DFT results

We ran LDA on Ti2SiO2 in I-4m2 and found that its V/N is 15.0 Å³ per atom.
When AlFeBi2O6 in R3 (uniaxial strain ε = -1.2% along [1-100]) is calculated with SevenNet-0 (machine-learned potential) (remark: not the ground state), the V/N is 11.9 Å³ per atom.
When Ir6Pt in R-3m (+0.5% uniaxial strain along [0001]) is calculated with PET-OMat-S (machine-learned potential), the V/N is 14.7 Å³ per atom.
When PtSeTe in P3m1 is calculated with PBE+D3(BJ), the V/N is 21.8 Å³ per atom.
We ran PBE on CsCl-type CdAg and found that its V/N is 19.5 Å³ per atom. As measured, it has a volume of 18.46 Å³/atom (diffraction).
When Al5BN3Sb3 in Cm (at 3 GPa) is calculated with PBEsol, the V/N is 15.7 Å³ per atom.
When Ti2SeS in Imm2 is calculated with LDA, the V/N is 15.0 Å³ per atom.
We ran vdW-DF on CoRh in P-6m2 (+1.2% isotropic strain within the (10-10) plane) and found that its V/N is 13.7 Å³ per atom.
We ran r2SCAN on NbNaO3 in Amm2 and found that its V/N is 12.4 Å³ per atom. In experiments on NbNaO3 (Pbcm), the volume is 11.89 Å³/atom (diffraction).
When sinoite (Si2N2O) (+1.2% isotropic strain within the (010) plane) is calculated with PET-OMAD-S (machine-learned potential), the V/N is 12.2 Å³ per atom. In the lab, unstrained Si2N2O (Cmc21) shows a volume of 11.70 Å³/atom (diffraction).
When NiRuTa2Si2 in R-3m is calculated with PBEsol, the V/N is 16.2 Å³ per atom.
We ran PBEsol on IrMoGe2 in P21 (-1.6% isotropic strain within the (001) plane) and found that its V/N is 14.8 Å³ per atom.
We ran PET-OMAD-S (machine-learned potential) on ZnHg2Mg3Te6 in P3m1 and found that its V/N is 32.9 Å³ per atom.
We ran CHGNet 0.3.0 (machine-learned potential) on Al4SrO7 in C2/c (uniaxial strain ε = -1.2% along [100]) and found that its V/N is 13.4 Å³ per atom. In the lab, unstrained Al4SrO7 (C2/c) shows a volume of 13.03 Å³/atom (diffraction).
We ran MACE-MPA-0+D3(BJ) (machine-learned potential) on tetradymite-type Sb2SeTe2 in R-3m and found that its V/N is 29.8 Å³ per atom. Experimentally, Sb2SeTe2 (R-3m) has a volume of 30.32 Å³/atom (302 K, diffraction).
When In3BP2As2 in R3m is calculated with PBE, the V/N is 24.1 Å³ per atom.
When Ga4Sb3N in P-43m is calculated with PBEsol, the V/N is 23.3 Å³ per atom.
We ran PBE+D3(BJ) on Ga2InSb3 in Imm2 (+2% isotropic strain within the (001) plane) and found that its V/N is 31.7 Å³ per atom.
When Nb2P5 in Pnma is calculated with SevenNet-0 (machine-learned potential), the V/N is 16.1 Å³ per atom.
We ran PBE on GeS in R3m and found that its V/N is 20.8 Å³ per atom. In the lab, GeS (Pnma) shows a volume of 20.48 Å³/atom (diffraction).
When Co3RuSi8 in R-3m is calculated with PET-OMat-S (machine-learned potential), the V/N is 13.4 Å³ per atom.
We ran MACE-MPA-0 (machine-learned potential) on NbTaAgLiO6 in C2 and found that its V/N is 13.8 Å³ per atom.
We ran PET-OMAD-S (machine-learned potential) on Ag9InSb2 in P-6m2 and found that its V/N is 18.9 Å³ per atom.
We ran PBE on ZnCd2Te3 in Cm (uniaxial strain ε = -1% along [001]) and found that its V/N is 33.8 Å³ per atom.
We ran PBE+D3(BJ) on Pt4S3Se3Te2 in Pm and found that its V/N is 20.6 Å³ per atom.
When NiPt3MnFe3 in P2/m is calculated with MACE-MPA-0 (machine-learned potential), the V/N is 13.7 Å³ per atom.
When CuAl2 in C2/m is calculated with r2SCAN, the V/N is 14.1 Å³ per atom. In experiments on CuAl2 (I4/mcm), the volume is 14.96 Å³/atom (diffraction).
When Bi4Se3Te3 in Cm is calculated with PBE+D3(BJ), the V/N is 30.1 Å³ per atom.
When WHfO5 in Pm (uniaxial strain ε = +2.4% along [001]) is calculated with PET-OMAD-S (machine-learned potential), the V/N is 13.8 Å³ per atom.
We ran Buckingham (force field) on TiO2-II in Pbcn and found that its V/N is 10.0 Å³ per atom. When TiO2 (P42/mnm) is measured, the volume is 10.41 Å³/atom (diffraction).
We ran PBEsol on metacinnabar (HgS) and found that its V/N is 25.5 Å³ per atom. When it is measured, the volume is 25.05 Å³/atom (diffraction).
We ran PBEsol on LiTiV2O6 in Cm and found that its V/N is 10.3 Å³ per atom.